Computed values

β-Sn | MACE-MPA-0 (machine-learned potential) | cell volume per atom 28.4 A^3/atom; vs measured: volume = 27.06 Å³/atom (298 K, diffraction)
tetragonal AgTlSe2 [I-42d] | PBEsol | cell volume per atom 28.4 A^3/atom; vs measured: AgTlSe2 (P-31m): volume = 28.01 Å³/atom (diffraction)